Computed values

At the PET-OMAD-S (machine-learned potential) level, triclinic MoLuO$_4$Br (P-1, No. 2) ([001] axis strained uniaxially by +1.6%) shows an average volume per atom of 17.6 A^3/atom.
At the SevenNet-l3i5 (machine-learned potential) level, PtS (P42/m) (+0.75% biaxial strain in the (001) plane) shows an average volume per atom of 17.7 A^3/atom. Measurements on unstrained PtS (P42/mmc) find a volume of 18.36 Å³/atom (diffraction).